Calculated properties

Formula; Symmetry; Case; experiment; Method; Remark; Result
Sr6Ga2O; Fm-3m; -; -; MACE-MPA-0 (machine-learned potential); -; "Voigt–Reuss–Hill shear modulus 15.08 GPa; Young's modulus E in the Hill approximation 36.93 GPa; C11 35.54 GPa; C12 15.73 GPa; C44 19.99 GPa; Poisson's ratio (Hill) 0.224"
NaAg2AlF6; Fm-3m; -; -; PET-MAD-S 1.6 (machine-learned potential); -; min. optical phonon freq. at Γ (imag. as negative) -132.8 cm⁻¹
BSb; P42/mnm; +1.2% shear strain between [110] and [001]; -; SOGGA11-X; -; theoretical band gap E_g 2.8 eV
La4SnSe3; I4/mmm; -; -; r²SCAN; -; atomic volume 30 Å³ per atom
Zr2SnC MAX phase; P63/mmc; -; -; MACE-MPA-0 (machine-learned potential); -; incompressibility 157 GPa
CF3I; Cmce; -; a = 7.535, b = 5.849, c = 19.323 Å (130 K, high-resolution neutron powder diffraction, on the paper's own axes); r2SCAN+D3(BJ); -; "lattice constant a 7.137 Å; length of lattice vector b 5.818 Å; c 19.71 Å; density 3.179 g cm⁻³; average distance from each atom to its closest neighbor 1.497 Å; shortest bond length from C to its first coordination sphere 1.329 Å"
MnCo3Ni2; Amm2; -; -; HSE06; -; theoretical band gap E_g 0.0 eV
InGaCl6; C2; on the lattice of InAlCl6; -; PET-OMat-S+D3(BJ) (machine-learned potential); -; "Voigt–Reuss–Hill shear modulus 9.22 GPa; Young's modulus E in the Hill approximation 23.73 GPa; Poisson's ratio (Hill) 0.287"
HfSnSe4; P-1; -; -; rVV10; -; atomic volume 27 Å³ per atom
C9H11ClN2O; P-1; at 0.5 GPa; -; r2SCAN+D3(BJ); doubtful; harmonic average of the effective mass of holes over crystal directions 1.738 m0
Ag2InSbSe4; Cccm; -; -; PBEsol; -; atomic volume 22 Å³ per atom
Mg5Zr4; I4/mmm; under biaxial strain of +1% in the (110) plane; -; r2SCAN+D3(BJ); -; atomic volume 22 Å³ per atom
FePtF6; P-31c; -; -; MACE-MPA-0 (machine-learned potential); -; incompressibility 47 GPa
C5H12Se4; I-4; -; -; rev-vdW-DF2; -; theoretical band gap E_g 3.4 eV
KBr3; R-3m; -; -; PBEsol; -; "C11 8.46 GPa; C12 7.82 GPa; C13 8.64 GPa; C33 22.00 GPa; C44 0.30 GPa"
FeNiSb; P-62m; -; FeNiSb (C1_b half-Heusler, F-43m): saturation moment per atom 0.787 μB; TPSS; not the ground state; total magnetic moment per atom 0.7 μ_B/atom